Simulation summary

DFT-PBEsol gives tetragonal Sb2GaAs3 [No. 119] a V/N of 27.9 Å3/atom.

DFT-PBE predicts that orthorhombic MgCuSSe [No. 25] has a V/N of 22.1 Å3/atom.

CHGNet 0.3.0+D3(BJ) (machine-learned potential) predicts that rhombohedral GaInO3 [No. 161] (biaxially strained by +1.5% in the (0001) plane) has a V/N of 11.3 Å3/atom. Experimentally, unstrained GaInO3 (P63/mmc) has a volume of 11.42 Å³/atom (diffraction).

DFT-PBE gives orthorhombic CoAgB2 [No. 38] a V/N of 10.3 Å3/atom.

DFT-PBEsol predicts that trigonal CdZnO2 [No. 156] has a V/N of 14.0 Å3/atom.

MACE-MPA-0 (machine-learned potential) gives orthorhombic CaPbTi2O6 [No. 25] (remark: doubtful: it relaxed to a cell whose proportions differ from the given one's by over 8%) a V/N of 13.8 Å3/atom.

MACE-MPA-0 (machine-learned potential) gives Fe2CoPd [Pmmm] (-0.5% biaxial strain in the (010) plane) a V/N of 12.8 Å3/atom.

PET-MAD-S 1.6+D3(BJ) (machine-learned potential) predicts that Ga4Te3Se [P-6m2] has a V/N of 28.7 Å3/atom.

PET-OMAD-S+D3(BJ) (machine-learned potential) predicts that rhombohedral Ga2TeSe [No. 160] has a V/N of 25.4 Å3/atom.

DFT-PBE predicts that trigonal Zr2GeO6 [No. 164] has a V/N of 10.6 Å3/atom.

DFT-r2SCAN predicts that SrBi2Ta2O9 [I4/mmm] (at 4 GPa) has a V/N of 13.1 Å3/atom. Experiment gives SrBi2Ta2O9 (I4/mmm) at ambient pressure a volume of 13.85 Å³/atom (diffraction).

PET-OMAD-S (machine-learned potential) gives orthorhombic MoIrSiGe [No. 25] a V/N of 13.8 Å3/atom.

MACE-MPA-0 (machine-learned potential) predicts that tetragonal HfTiSi2O8 [No. 119] has a V/N of 10.5 Å3/atom.

DFT-PBEsol gives monoclinic Sn3GeSi8 [No. 8] (uniaxial [010] strain of -2%) a V/N of 23.2 Å3/atom.

PET-OMAD-S+D3(BJ) (machine-learned potential) predicts that ZnSe has a V/N of 21.7 Å3/atom. Measurements on it find a volume of 22.55 Å³/atom (diffraction).

PW91 predicts that trigonal InGaPAs [No. 156] (at p = 4 GPa) has a V/N of 23.7 Å3/atom.